First-principles data

formula & symmetry & system & method & remark & result & experiment \\
\hline
ordered Sc0.4In0.2Ga0.4N & Immm, No. 71 & keeping the Sc2InAl2N5 lattice & DFT (PBEsol) & - & orientationally averaged effective hole mass (harmonic average) 0.471 m_0 & - \\
In7P4As3 & Cm & - & revPBE & - & theoretical direct band gap 0.293 eV & - \\
Al2AsSb & P-4m2 & - & PBE+D4 & without LO-TO splitting & ω_max(Γ) 364 cm-1 & - \\
zinc-blende aluminum nitride & - & +2% axial strain in the [001] direction & PBE0+D4 & - & theoretical electronic band gap 5.2 eV & unstrained AlN (zincblende, F-43m): band gap = 5.34 eV \\
BiVO3 & P4mm & - & MACE-MPA-0 (machine-learned potential) & without LO-TO splitting & ω_max(Γ) 545 cm-1 & - \\
AuAlAsI & R3m, No. 160 & - & GW (G₀W₀@PBE) & - & theoretical direct band gap 1.712 eV & - \\
ordered Mg0.5Zn0.5O & R3m, No. 160 & +0.8% (0001) biaxial strain & HSE06@PBE & - & theoretical electronic band gap 3.4 eV & Mg0.5Zn0.5O (alloy, P63mc): band gap = 4.5 eV (film) \\
TaMoC2 & P4/mmm, No. 123 & - & DFT (PBE) & without LO-TO splitting & ω_max(Γ) 588 cm-1 & - \\
VReS4 & - & isolated sheet, uniaxial strain of +4.5% parallel to the shortest primitive vector & optB88-vdW & - & electron affinity (EA) 4.9 eV & - \\
ordered Ga0.5Al0.5N & F-43m, No. 216 & - & PBE+D3(BJ) & doubtful: it includes the strain energy of another functional's geometry & relative energy vs. P-4m2 ordering 6.787 meV atom⁻¹ & - \\
Ga2AlP2As & P3m1 & +1% uniaxial strain along [1-100] & DFT (PBEsol) & - & average transverse strain -0.234 % & - \\
Hf3SnSe2S6 & - & isolated sheet, biaxial in-plane strain ε = +3% & MACE-MPA-0+D3(BJ) (machine-learned potential) & - & ΔE vs. the undeformed cell 17.38 meV atom⁻¹; average in-plane stress (tensile positive) 2.180 N/m & - \\
LiCu2H6 & P321, No. 150 & - & DFT (PBEsol) & - & N(E) within ~0.2 eV of EF 0.119 states/eV per atom & - \\
CdSnCu2O4 & C2 & - & revPBE & doubtful: it includes the strain energy of another functional's geometry & enthalpy of formation -0.6 eV per atom & - \\
ordered Sn0.25Ge0.25Si0.5Te2 & P3, No. 143 & - & MACE-MPA-0 (machine-learned potential) & without LO-TO splitting & ω_max(Γ) 278 cm-1 & - \\
NiSbTe4 & P2/m, No. 10 & +0.8% axial strain in the [100] direction & DFT (LDA) & - & N(E) within ~0.2 eV of EF 0.589 states/eV per atom & - \\
K3As (potassium arsenide) & P6_3/mmc, No. 194 & - & DFT (LDA) & - & compression modulus 19 GPa & - \\
LiLaHfZrO6 & I-4 & - & DFT (r2SCAN) & - & ρ 6.436 g/cc; nearest-neighbor distance averaged over all atoms 2.152 angstrom; a-axis lattice constant 5.658 angstrom; lattice constant c 8.246 angstrom; mean bond length between the Li site and its 8 nearest neighbours 2.699 angstrom & - \\
W3MoGeSi7 & Pm & -2% biaxial strain in the (010) plane & DFT (r2SCAN) & - & distance from Ge to its farthest first-shell neighbor 2.644 angstrom; perpendicular strain ε⊥ along the (010) normal 0.700 % & - \\
SrMgSi & P4/nmm, No. 129 & - & WC & - & N(E) within ~0.2 eV of EF 0.101 states/eV per atom & - \\
ScTaO4 & I-4m2 & - & SevenNet-l3i5 (machine-learned potential) & - & stiffness matrix element C44 31.27 GPa & - \\
MoNbCN & R3m, No. 160 & under 9 GPa pressure & DFT (PBE) & - & theoretical electronic band gap 0.0 eV & - \\
ordered Cd0.25Hg0.5Zn0.25Te & Pmm2, No. 25 & +2.4% axial strain in the [001] direction & DFT (r2SCAN) & - & distance from Hg to its farthest first-shell neighbor 2.846 angstrom; average transverse strain -0.944 % & - \\
Cs4ZnPAs & R3m, No. 160 & - & MACE-MPA-0 (machine-learned potential) & - & stiffness matrix element C11 20.20 GPa; stiffness matrix element C12 7.41 GPa; stiffness matrix element C13 6.19 GPa; stiffness matrix element C33 24.10 GPa; stiffness matrix element C44 0.28 GPa & - \\